Simulation summary

ordered Ta0.5Nb0.5Pt3 [P4/mmm, no. 123]
functional: PET-OMat-S (machine-learned potential)
E_f: -0.6 eV atom⁻¹

SnMgO2 [P4mm, no. 99]
functional: LDA
computed minimum direct energy gap: 1.945 eV

HfTi3O8 [P2], -2% uniaxial strain along [001]
functional: PBEsol
first-shell O bond distance (max.): 2.168 Å
mean lateral strain ε_lat: 0.654 %

AlN [Fm-3m], at 3 GPa
functional: vdW-DF-C09
V/N: 8 Å3/atom
lab value: AlN (P63mc) at ambient pressure: volume = 10.43 Å³/atom (diffraction)

Pb2TiSnO6 [Pmm2, no. 25]
functional: optB88-vdW
V/N: 14 Å3/atom

rock-salt lead selenide, at 2 GPa
functional: vdW-DF2
computed minimum direct energy gap: 0.727 eV
lab value: PbSe (rocksalt, Fm-3m) at ambient pressure: smallest direct gap = 0.29 eV (300 K, direct)

Hf2Ti3VN6 [Cm]
functional: PBEsol
a-axis length: 13.30 Å
lattice parameter b: 3.047 Å
c: 6.077 Å
density: 8.812 g/cm3
average nearest-neighbor distance: 2.085 Å
β (conventional cell): 103.4 deg

YScAlN3 [P3m1, no. 156], -1.2% uniaxial strain along [1-100]
functional: LDA
minimum optical phonon frequency ω_min at the Γ point (imaginary modes negative): 148.6 cm^-1

ordered MoSe0.5S1.5, ultrathin sheet
functional: r2SCAN
CBM depth below vacuum: 4.1 eV

LiCuIn2Se4 [I-4, no. 82]
functional: MACE-MPA-0+D3(BJ) (machine-learned potential)
E_f: -0.6 eV atom⁻¹

L12 Ni3Ge
functional: PBE
⟨v_F⟩: 1.579 10⁵ m/s
G_H: 85.97 GPa
E_VRH: 224.0 GPa
stiffness matrix element C11: 273.7 GPa
stiffness matrix element C12: 146.7 GPa
stiffness matrix element C44: 105.3 GPa
lab value: C11 = 263 GPa (L12), C12 = 143 GPa (L12), C44 = 103 GPa (single crystal)

Bi2GaInS6 [P-6m2], +3% uniaxial strain along [0001]
functional: PBEsol
V/N: 25 Å3/atom

ordered W0.5Mo0.5Se1.5Te0.5 [P3m1, no. 156], -2.4% uniaxial strain along [0001]
functional: PBE+D3(BJ)
V/N: 20 Å3/atom

Ta3Al [Pm-3n, no. 223]
functional: WC
E_f: -0.1 eV atom⁻¹
lab value: Ta3Al (phase not stated): formation enthalpy = -37.2 kJ/mol (298 K, Knudsen effusion mass spectrometry)

paraelectric lithium tantalate, at 4 GPa
functional: PET-MAD-S 1.6 (machine-learned potential)
V/N: 10 Å3/atom
lab value: LiTaO3 (R3c) at ambient pressure: volume = 10.56 Å³/atom (diffraction)

K2As4S7 [C2/c]
functional: PET-OMAD-S (machine-learned potential)
minimum optical phonon frequency ω_min at the Γ point (imaginary modes negative): 30.65 cm^-1

Sr2BiTaO6 [Pmm2, no. 25]
functional: PBEsol
remark: doubtful: it includes the strain energy of another functional's geometry
E_f: -2.4 eV atom⁻¹

rutile vanadium dioxide [P42/mnm, no. 136]
functional: PBEsol
density of states N(E) averaged over approximately E_F ± 0.2 eV: 0.475 states/eV per atom
spin polarization P close to the Fermi level: 92.02 %
maximum local spin moment: 0.813 μ_B

Ni3Sn2Bi2 [Cm, no. 8]
functional: RPBE
density of states N(E) averaged over approximately E_F ± 0.2 eV: 0.433 states/eV per atom

HfFe2 [Fd-3m, no. 227]
functional: PBE
density of states N(E) averaged over approximately E_F ± 0.2 eV: 0.789 states/eV per atom
spin polarization P close to the Fermi level: -2.17 %
maximum local spin moment: 1.749 μ_B

ordered HgS0.2Se0.6Te0.2 [Imm2, no. 44]
functional: PET-OMat-S (machine-learned potential)
minimum optical phonon frequency ω_min at the Γ point (imaginary modes negative): 16.27 cm^-1

ordered Cd0.5Mg0.5WO4 [P2, no. 3]
functional: SevenNet-l3i5 (machine-learned potential)
remark: without LO-TO splitting
highest Γ-point phonon frequency: 838 cm^-1

InGa3Al2N6 [P-4m2, no. 115], +1.5% biaxial strain in the (001) plane
functional: PBE+D3
computed minimum direct energy gap: 1.469 eV

cubic barium titanate [Pm-3m, no. 221], +3% biaxial strain in the (001) plane
functional: MACE-MPA-0 (machine-learned potential)
energy difference ΔE with respect to the unstrained lattice: 20.26 meV/atom
average in-plane stress (σ_xx + σ_yy)/2 (tensile > 0): 7.779 GPa

Zn4CdS5 [I-4m2]
functional: HSE06
computed energy gap: 3.1 eV
lab value: Zn4CdS5 (alloy, F-43m): band gap = 3.25 eV (film, 190 nm, optical absorption)

GaSe [P-6m2], +2.4% uniaxial strain along [11-20], other dimensions held
functional: HSE06@PBE
computed minimum direct energy gap: 1.263 eV
lab value: unstrained GaSe (2H epsilon layered hexagonal, P-6m2): smallest direct gap = 2.02 eV (300 K, optical absorption)

ordered Sn0.25Ge0.75 [P-3m1, no. 164], -1.6% biaxial strain in the (0001) plane
functional: RPBE
energy difference ΔE with respect to the unstrained lattice: 5.608 meV/atom
average in-plane stress (σ_xx + σ_yy)/2 (tensile > 0): -1.994 GPa

ordered Cd0.5Mg0.5Cl2, ultrathin sheet
functional: LDA
computed energy gap: 3.9 eV

MnNi3Al2 [P4/mmm, no. 123], -2.25% uniaxial strain along [100], other dimensions held
functional: LDA
density of states N(E) averaged over approximately E_F ± 0.2 eV: 0.582 states/eV per atom
spin polarization P close to the Fermi level: -20.91 %
maximum local spin moment: 3.351 μ_B

PdPtSe2S2, ultrathin sheet, +1.5% uniaxial strain along a shortest lattice vector
functional: PBE
ionization potential (IP): 5.4 eV

BeCl2 (beryllium chloride) [P3121, no. 152]
functional: SevenNet-l3i5 (machine-learned potential)
minimum optical phonon frequency ω_min at the Γ point (imaginary modes negative): 46.55 cm^-1

TiWC2 [R-3m, no. 166]
functional: PBE
V/N: 10 Å3/atom